Computed values

* MgSiO3 (Pbcn): r2SCAN compression modulus 116 GPa [experimental value: bulk modulus 112 GPa (protoenstatite)]
* NaSi (C2/c, No. 15): r2SCAN E_form -0.1 eV/atom
* Al3Fe3Mn2 (Cm, No. 8): r2SCAN volume per atom 13 A^3/atom
* K2TeBr4 (I4/mmm): AFQMC on cohesion (with the RPA's size correction) E_coh (AFQMC) 2.69 eV/atom, correlation share of E_coh 42.5 %
* wolframite-type TaScO4, gap: HSE06, wavelength: 265, thickness: 500: r²SCAN with independent particles and HSE06's gap variation of the optical absorption onset with polarisation 0.11 eV, absorption coefficient at 265 nm 0.00 per μm, theoretical maximum solar cell efficiency for a film 500 nm thick 0.0 %, high-frequency dielectric constant ε_∞ in the independent-particle approximation 4.34, Abbe coefficient 36.5
* Pb2Pt3Se2 (R-3m, No. 166): r²SCAN+rVV10 magnetization M 0.0 Bohr magnetons per atom
* Co4ThYB4 (P4/mmm, No. 123): r2SCAN volume per atom 12 A^3/atom
* SnGa2MgN4(111) slab (I-42m, No. 121): r2SCAN (remark: may be polar) surface energy per unit area 2.2 J m-2
* Sc3Ni3Al (Cmcm), (130) surface, no spin: r2SCAN work function Φ 3.9 eV
* ZnNa2GeO4 (Pc, No. 7): GLLB-SC calculated E_g,dir − E_g (GLLB-SC) 0.06 eV
* InGeAs (Imm2, No. 44): r²SCAN+rVV10 magnetization M 0.0 Bohr magnetons per atom
* Ga2SnO4 (Ama2): HSE06 calculated band-gap energy 4.2 eV
* orthorhombic SnCaO3(100) slab: r2SCAN surface energy per unit area 1.5 J m-2
* Ni4Mn (I4/m, No. 87): r2SCAN elastic shear modulus 90 GPa, Young's modulus (Y) 234 GPa [experimental value: Ni4Mn (alloy, Fm-3m): Young's modulus 191 GPa (nanoindentation)]
* GaSiO3 (P-31m, No. 162): DD-r²SCANH with spin-orbit coupling DD-r2SCANH minimum direct gap minus fundamental gap 0.00 eV
* Ba3Hf2O7 (I4/mmm): derived from the RPA on formation and cohesion (on r²SCAN's orbitals) ΔE_f per O atom (RPA) -6.07 eV